## rhombohedral caesium germanium chloride (#160)
DFT-PBE results
E_f: -1.39 eV per atom

## claudetite (diarsenic trioxide) (#14)
HSEsol results
calculated bandgap: 5.11 eV
measured: band gap = 4.0 eV (monoclinic)

## rock-salt europium(II) selenide
DFT (LDA) results
net spin moment: 3.46 μ_B/atom
measured: saturation moment per atom = 3.35 μB (0 K)

## Li₂BeF₄ (lithium tetrafluoroberyllate) (#148)
vdW-DF3-opt2 results
average volume per atom: 10.9 Å3/atom
measured: volume = 10.82 Å³/atom (diffraction)

## CsGdZnTe₃ (#63)
DFT-PBEsol results
length of lattice vector a: 4.368 Å
length of lattice vector b: 16.773 Å
c lattice constant: 11.581 Å
measured: a = 4.416, b = 16.715, c = 11.699 Å (153 K, X-ray diffraction, on the paper's own axes)

## laurite (ruthenium disulphide)
DFT-r2SCAN results
cohesive energy: 4.75 eV per atom
measured: cohesive energy = 4.87 eV per atom (heats of formation)

## defect chalcopyrite HgIn₂Te₄ (#82)
DFT-PBEsol results
average volume per atom: 34.4 Å3/atom
measured: volume = 33.81 Å³/atom (diffraction)

## SnGeS₃ (#14)
r2SCANh results
average volume per atom: 26.8 Å3/atom
measured: volume = 24.47 Å³/atom (diffraction)